Simulation summary

* Al6Te2Se3S [#8]: r²SCAN+rVV10 (remark: doubtful) electron effective mass m* 0.48 m₀
* ordered Si0.5Ge0.5 [#156]: rVV10 (remark: doubtful) electron effective mass m* 0.29 m₀
* ZnSnO2 [#99]: PBE+D3(BJ) (remark: doubtful) electron effective mass m* 0.32 m₀
* BiSbTe3, two-dimensional crystal: DFT-PBE electron effective mass m* 0.09 m₀
* Pb2TiSnO6 [#25], [100] axis strained uniaxially by +0.5%: DFT-PBE electron effective mass m* 0.61 m₀
* SnMgGe2N4 [Cm], -2.4% biaxial strain in the (001) plane: DFT-PBEsol (remark: doubtful: the k-points may have missed a band edge, or a crossing of bands) electron effective mass m* 0.55 m₀
* LaYAlScO6 [#146]: DFT-PBE electron effective mass m* 0.62 m₀
* Cd2ZnTe3 [Cm], -0.5% uniaxial strain along [001]: mBJ electron effective mass m* 0.15 m₀
* cubic SrTiO3 [Pm-3m], -1.5% biaxial strain in the (111) plane: DFT-PBEsol electron effective mass m* 0.52 m₀ [experiment: SrTiO3 (Pm-3m): electron mass = 1.5 mₑ (a cyclotron mass, at a low temperature, by quantum oscillations, on electron-doped single crystals)]
* Ba2TiSnO6 [#38]: WC electron effective mass m* 0.41 m₀
* LuInGa2O6 [#164]: DFT-PBEsol electron effective mass m* 0.28 m₀
* ordered W0.75Mo0.25SeTe [#25], [001] axis strained uniaxially by -1%: PBE+D3(BJ) electron effective mass m* 0.56 m₀
* ordered Cd0.25Mg0.75S0.75Te0.25 [#156], (0001) plane strained biaxially by +1%: DFT-r2SCAN electron effective mass m* 0.24 m₀
* ordered W0.5Mo0.5Se1.5Te0.5 [#156], [11-20] axis strained uniaxially by -2.25%: GLLB-SC (remark: doubtful) electron effective mass m* 0.53 m₀
* ScNbO4 [#115], in the YNbO4 lattice: DFT-PBEsol (remark: doubtful) electron effective mass m* 0.60 m₀
* Ba4MgZnAs4 [I222], -2.25% biaxial strain in the (001) plane: DFT-PBE electron effective mass m* 0.36 m₀
* MgCdCl4 [P2/m]: GLLB-SC electron effective mass m* 0.50 m₀
* BeSc2P2S [#187], under an applied pressure of 6 GPa: DFT-r2SCAN electron effective mass m* 0.55 m₀
* ordered Ge0.75Si0.25O2 [#10], (010) plane strained biaxially by +0.8%: DFT-PBEsol electron effective mass m* 0.28 m₀
* KGeI2Br [#123]: AM05 (remark: doubtful: the gap is so narrow that the bands may be inverted) electron effective mass m* 0.05 m₀
* Rb5AgTe3 [P-62m], at 4 GPa: DFT (LDA) electron effective mass m* 0.19 m₀
* SnTiI8 [P2]: DFT (LDA) (remark: doubtful) electron effective mass m* 0.93 m₀
* 2H-CuInO2 [#194]: DFT-PBEsol electron effective mass m* 0.49 m₀
* GeSnSSe [R3m]: DFT-PBE electron effective mass m* 0.16 m₀